Q: What does DFT-LDA give for elpasolite CLYC [Fm-3m] (at 6 GPa)?
A: The atomic volume is 22.7 Å^3/atom.
In the lab, Cs2LiYCl6 (Fm-3m) at ambient pressure shows a volume of 28.82 Å³/atom (diffraction).

Q: What does PET-OMat-S (machine-learned potential) give for palladium platinum cobalt oxide (PdPt2Co3O6) [C2/m] (under biaxial strain of -1.2% in the (001) plane)?
A: The atomic volume is 10.3 Å^3/atom.

Q: What does GGA-PBE give for holmium silver manganese sulfide (Ho3Ag3Mn2S8) [P-4]?
A: The atomic volume is 25.1 Å^3/atom.

Q: What does PBE+U give for PrCo7O12 [Immm]?
A: The atomic volume is 9.4 Å^3/atom.

Task: estimate the GGA-PBE result for hafnium zirconium molybdenum nitride (HfZrMo2N4) [P-6m2] (under biaxial strain of +2% in the (0001) plane).
Answer: atomic volume 11.5 Å^3/atom

Q: What does PET-OMAD-S (machine-learned potential) give for zirconium nickel antimonide (Zr3Ni3Sb4) [I-43d] (at 5 GPa)?
A: The atomic volume is 17.7 Å^3/atom.
Experimentally, Zr3Ni3Sb4 (I-43d) at ambient pressure has a volume of 18.60 Å³/atom (295 K, diffraction).

Q: What does r2SCAN meta-GGA give for magnesium gold fluoride (MgAuF3) [Pm-3m]?
A: The atomic volume is 12.1 Å^3/atom.

Task: estimate the rev-vdW-DF2 result for B2NP [P-6m2].
Answer: atomic volume 12.2 Å^3/atom